{"compound": "TiS", "space_group": "P-6m2, #187", "system": "(11-20) surface, 11.3 Å film", "method": "GGA-PBEsol", "mean distance to the nearest neighbour [Å]": 2.419, "distance between the film's outermost nuclei [Å]": 9.967, "shortest distance between two atoms [Å]": 2.381}
{"compound": "Suzuki-type Li6MgCl8", "method": "GGA-PBEsol", "theoretical widest gap near the Fermi level [eV]": 6.016, "theoretical gap between filled and empty levels [eV]": 6.016}
{"compound": "rock-salt PbSe", "space_group": "Fm-3m, #225", "system": "neutral Se vacancy (V_{Se}), 32-atom cell", "method": "GGA-PBE", "theoretical gap between filled and empty levels [eV]": 0.000}
{"compound": "Sc2InN3", "space_group": "C2/m", "system": "neutral Sc vacancy (site 2 of 3), 24-atom cell, from the pure elements", "method": "GGA-PBE", "formation energy [eV]": 8.92}
{"compound": "SnSTe", "space_group": "F-43m, #216", "system": "(001) surface, 11.3 Å film", "method": "GGA-PBEsol", "work function [eV]": 5.04}
{"compound": "Ag2GaAlSe4", "space_group": "I-4, #82", "system": "neutral Ag vacancy (V_{Ag}) (site 2 of 2), 32-atom cell, from the pure elements", "method": "PET-OMat-S (machine-learned potential)", "formation energy [eV]": 0.41}
{"compound": "tetragonal Sr2MgMoO6", "method": "GGA-PBE", "formation energy [eV per atom]": -2.62}
{"compound": "SrMgSe2", "space_group": "P4/mmm", "system": "(110) surface, 8.9 Å film", "method": "r²SCAN", "ionization energy [eV]": 4.70}
{"compound": "Ta6SnGe", "space_group": "Pm-3", "method": "GGA-PBEsol", "remark": "doubtful", "density of states within about 0.4 eV of the Fermi level [states/eV per atom]": 0.887}
{"compound": "CdMnCl4", "space_group": "P2/m, #10", "system": "ultrathin sheet, 1 layer", "method": "rev-vdW-DF2", "formation energy [eV per atom]": -1.14}
{"compound": "RhCo", "space_group": "R-3m, #166", "system": "neutral antisite Co on the Rh sublattice (Co_{Rh}), 32-atom cell", "method": "GGA-PBE", "mean outward shift of the defect site's first shell of neighbours [Å]": -0.033, "largest shift of a host atom [Å]": 0.046}
{"compound": "B3N2P", "space_group": "P3m1", "system": "(11-20) surface, 4.1 Å film", "method": "r²SCAN", "theoretical band gap [eV]": 0.00}
{"compound": "fcc LaH3", "system": "(110) surface, 11.8 Å film", "method": "LDA", "ionization energy [eV]": 2.89}
{"compound": "ZrHf2C2N", "space_group": "C2, #5", "method": "LDA", "density of states within about 0.4 eV of the Fermi level [states/eV per atom]": 0.201}
{"compound": "A15 V3Si", "space_group": "Pm-3n, #223", "system": "neutral antisite Si on the vanadium sublattice (Si_{V}), 32-atom cell", "method": "AM05", "density of states within about 0.4 eV of the Fermi level [states/eV per atom]": 0.997}
{"compound": "Ba4Ge2Se4TeS3", "space_group": "Pm, #6", "method": "r²SCAN", "volume [Å³ per atom]": 31.2}
{"compound": "bct In", "system": "(001) surface, 6.9 Å film", "method": "PET-MAD-S 1.6 (machine-learned potential)", "surface energy [J/m²]": 0.40, "experiment": "In (I4/mmm): mean surface energy = 0.674 J/m² (high temperature, near melting point)"}
{"compound": "ordered InP0.4As0.6", "space_group": "R3m, #160", "system": "(11-20) surface, 8.5 Å film", "method": "LDA", "ionization energy [eV]": 5.17}
{"compound": "Ta5NbC3N3", "space_group": "Amm2, #38", "method": "r²SCAN", "formation energy [eV per atom]": -0.86}
{"compound": "β-Si3N4", "system": "(0001) surface, 5.9 Å film", "method": "GGA-PBE", "surface energy [J/m²]": 2.57, "experiment": "Si3N4 (phase not stated): mean surface energy = 1.8 J/m² (clean powder)"}
{"compound": "HfSiTe4", "space_group": "Cmc21", "system": "(110) surface, 11.4 Å film", "method": "GGA-PBE", "mean distance to the nearest neighbour [Å]": 2.688, "distance between the film's outermost nuclei [Å]": 11.26, "shortest distance between two atoms [Å]": 2.504}
{"compound": "RuNiSi4", "space_group": "P4/mmm, #123", "method": "GGA-PBEsol", "volume [Å³ per atom]": 13.9}
{"compound": "TiTaSi4", "space_group": "F222, #22", "method": "GGA-PBEsol", "lattice constant a [Å]": 4.778, "lattice constant b [Å]": 8.252, "lattice constant c [Å]": 8.562, "density [g/cm³]": 6.712, "mean distance to the nearest neighbour [Å]": 2.530, "shortest distance between two atoms [Å]": 2.513}
{"compound": "D022 NbAl3", "system": "substitutional Pb impurity at the Al site (Pb_{Al}) (site 2 of 2), 1 in 27", "method": "r²SCAN", "lattice constant a [Å]": 3.853, "lattice constant c [Å]": 8.615, "mean distance from the doped site to its 12 nearest neighbours [Å]": 2.915, "change in volume per atom [%]": 1.734}
{"compound": "Fe3Co", "space_group": "Cmmm, #65", "system": "(010) surface, 4.0 Å film", "method": "GGA-PBEsol", "surface energy [J/m²]": 2.68}
{"compound": "IrCo2CuAl4", "space_group": "R-3m, #166", "system": "substitutional Fe impurity at the Cu site (Fe_{Cu}), 1 in 4", "method": "GGA-PBEsol", "lattice constant a [Å]": 4.098, "lattice constant c [Å]": 20.08, "mean distance from the doped site to its 8 nearest neighbours [Å]": 2.458, "change in volume per atom [%]": -0.825}
{"compound": "ordered PtSe1.75Te0.25", "space_group": "Cm, #8", "system": "ultrathin sheet, 1 layer", "method": "PBE+D3(BJ)", "cleavage energy [J/m²]": 0.75}
{"compound": "tetragonal CuZr2", "method": "GGA-PBEsol", "lattice constant a [Å]": 3.191, "lattice constant c [Å]": 11.04, "experiment": "a = 3.22, c = 11.183 Å (X-ray powder diffraction)"}
{"compound": "Fe3Pt3Sb2As", "space_group": "P-6, #174", "method": "GGA-PBEsol", "remark": "doubtful: it includes the strain energy of another functional's geometry", "energy of mixing from FePtAs and FePtSb in the P-62m structure [meV/atom]": 7.458}
{"compound": "WIrO6", "space_group": "P4/mmm, #123", "system": "neutral Ir vacancy (V_{Ir}), 32-atom cell, from the pure elements", "method": "GGA-PBE", "formation energy [eV]": 9.49}
{"compound": "WMoS2Se2", "space_group": "P3m1, #156", "system": "neutral Mo vacancy (V_{Mo}), 24-atom cell", "method": "rev-vdW-DF2", "mean outward shift of the defect site's first shell of neighbours [Å]": -0.034, "largest shift of a host atom [Å]": 0.114}
{"compound": "InAl5N6", "space_group": "P3m1, #156", "method": "HSE", "theoretical widest gap near the Fermi level [eV]": 2.641, "theoretical gap between filled and empty levels [eV]": 2.641}